Task: estimate the DD-RSH-CAM result for orthorhombic Mg2La3LuO8 (space group Amm2).
Answer: computed bandgap 5.14 eV

Task: estimate the TM result for trigonal Mo3S5Te (space group P3m1).
Answer: computed bandgap 0.00 eV

Task: estimate the HSE result for monoclinic C4H7I2NTe2 (space group Cc).
Answer: computed bandgap 2.74 eV

Q: What does MS1 give for rhombohedral ZrTi6Sn4 (space group R-3m) (ε_biax = -1% in the (0001) plane)?
A: The computed bandgap is 0.00 eV.

Q: What does TASK give for monoclinic Ga3Al3P2Sb4 (space group Cm)?
A: The computed bandgap is 0.93 eV.

Task: estimate the r²SCAN result for B2 CoGa (space group Pm-3m) (+1.5% biaxial strain in the (111) plane).
Answer: computed bandgap 0.00 eV

Q: What does HSE give for triclinic BaGe7P10 (space group P1) (with the lattice vectors of BaSi7P10)?
A: The computed bandgap is 1.11 eV.

Q: What does vdW-DF3-opt1 give for orthorhombic Hf3Pb (space group Cmcm)?
A: The computed bandgap is 0.00 eV.

Q: What does HSE12s+SOC give for La2Cu2O5 (space group Pbam) (+2.4% biaxial strain in the (001) plane)?
A: The computed bandgap is 0.00 eV.

Task: estimate the r²SCAN result for TaRuCo2 (space group I4/mmm) (+0.8% biaxial strain in the (001) plane).
Answer: computed bandgap 0.00 eV

Q: What does GGA-PBEsol give for cubic Au3PO4 (space group P-43m)?
A: The computed bandgap is 0.00 eV.

Task: estimate the rSCAN result for hexagonal lithium metagallate (LiGaO2) (space group P6_3/mmc).
Answer: computed bandgap 3.35 eV
In the lab, LiGaO2 (Pna21) shows a band gap of 5.6 eV (powder, optical band gap).